SnZr3 [I4/mmm] / r2SCAN meta-GGA / density of states within about 0.2 eV of the Fermi level: 0.887 states/eV per atom / mean Fermi velocity: 3.519 10⁵ m/s / Drude plasma energy (mean over directions): 3.849 eV / Drude plasma energy (in the basal plane): 4.136 eV / Drude plasma energy (along c): 3.197 eV / resistivity times mean free path, ρλ (mean over directions): 14.19 10⁻¹⁶ Ω m²
K2SnGeTe4 [Fmm2] / DFT (PBEsol) / formation energy: -0.36 eV per atom
In4BiSb2Se [I-42m], +2% biaxial strain in the (100) plane / r2SCAN meta-GGA / volume: 36.4 Å³ per atom
Hf2ZrS2Se4 [C2/m], -3% biaxial strain in the (001) plane / r2SCAN+D3(BJ) / energy relative to the unstrained cell: 11.98 meV/atom / mean in-plane stress, positive in tension: -2.802 GPa
Pb3SnS4 [R-3m], +2.4% biaxial strain in the (0001) plane, other dimensions held / TPSS / computed band gap: 0.20 eV
Sr2PtPd3 [R-3m], +0.8% biaxial strain in the (10-10) plane / HSE06 hybrid DFT / density of states within about 0.2 eV of the Fermi level: 0.301 states/eV per atom / energy relative to the unstrained cell: 1.206 meV/atom / mean in-plane stress, positive in tension: 1.194 GPa
ordered In0.75Ga0.25P [Pmm2] / SOGGA / volume: 23.7 Å³ per atom
ScPtSn [F-43m] / HSE06 hybrid DFT / computed band gap: 0.00 eV
HfS2 [Pca21] / HSE06 hybrid DFT / computed band gap: 1.99 eV; vs experiment: HfS2 (P-3m1): band gap 1.96 eV (indirect)
CaAl2GaSi [I4mm] / r2SCAN meta-GGA / density of states within about 0.2 eV of the Fermi level: 0.414 states/eV per atom
GaAlPAs [R3m] / HSE06 hybrid DFT / lowest optical phonon at the zone centre (negative if imaginary): 81.96 cm⁻¹
hexagonal molybdenum ditelluride, at 3 GPa / DFT-LDA / computed band gap: 0.56 eV; vs experiment: MoTe2 (2H hexagonal, P63/mmc) at ambient pressure: band gap 0.83 eV
HfCu4Ga [F-43m] / DFT (PBEsol) (remark: without LO-TO splitting) / highest zone-center phonon: 353 cm⁻¹
Na3Li3TePo2 [Imm2], +2.25% uniaxial strain along [001] / DFT (PBEsol) / volume: 29.2 Å³ per atom
TiIrRhAl [I-4m2] / RPA@r2SCAN / formation energy: -1.01 eV per atom
Bi2GeTe4 [C2/m] / DFT (PBEsol) / density: 7.245 g/cm³ / mean distance to the nearest neighbour: 2.999 Å / lattice constant a: 15.88 Å / lattice constant b: 4.284 Å / lattice constant c: 7.553 Å / β of the conventional cell: 116.7 °; vs experiment: Bi2GeTe4 (trigonal, R-3m): density 7.512 g/cm³ (X-ray density)